Calculated properties

As measured, AgCl (Fm-3m) has a band gap of 3.2 eV (298 K). rock-salt AgCl [Fm-3m] was studied in DFT-PBEsol, where its calculated bandgap energy equals 0.72 eV. NiCuAl4 [No. 123] was studied in DFT-PBE, where its density ρ equals 4.034 g/cc, its average nearest-neighbour interatomic distance equals 2.475 Å, its length of lattice vector a equals 4.130 Å, its lattice parameter c equals 5.555 Å and its average of the 10 shortest interatomic distances from the Ni site equals 2.530 Å. Within MACE-MPA-0 (machine-learned potential), LuBiAl2O6 [No. 225] (3 GPa) is found to have a mean atomic volume of 10.3 Å³/atom. AgCu2Al [No. 216] (same cell size and shape as AgCu2Sn) was studied in DFT (LDA), where its mean density of states in a window of roughly ±0.2 eV centred on EF equals 0.283 states/eV per atom and its avg. Fermi velocity vF equals 12.18 10⁵ m/s. Within rSCAN, Sc6BiSb [No. 187] is found to have a mean density of states in a window of roughly ±0.2 eV centred on EF of 1.269 states/eV per atom. CrNbS4 [Cmmm] (spins alternating (110) planes) was studied in revPBE, where its calculated bandgap energy equals 0.00 eV. HfZrTi2O8 [No. 12] was studied in HSEsol, where its calculated bandgap energy equals 3.70 eV. Experimentally, Si3N4 (P31c) has an optical gap of 5.6 eV (powder, diffuse reflectance edge). Within HSE06+D4, alpha-trisilicon tetranitride [No. 159] is found to have a calculated bandgap energy of 6.11 eV. Within PET-OMat-S (machine-learned potential), ordered inverse spinel dimagnesium titanate (-1.5% biaxial strain parallel to (001)) is found to have a mean atomic volume of 10.9 Å³/atom. SnZnS2 [P4/mmm] was studied in DFT (LDA), where its mean density of states in a window of roughly ±0.2 eV centred on EF equals 0.226 states/eV per atom. As measured, unstrained Cu (phase not stated) has a band gap of 0 eV (a metal, no gap). hcp copper (+2% biaxial strain parallel to (0001)) was studied in DFT-PBEsol, where its calculated bandgap energy equals 0.00 eV. ScAlO3 (scandium orthoaluminate) [No. 160] was studied in vdW-DF2 (remark: without LO-TO splitting), where its highest optical phonon frequency at Γ equals 632 1/cm.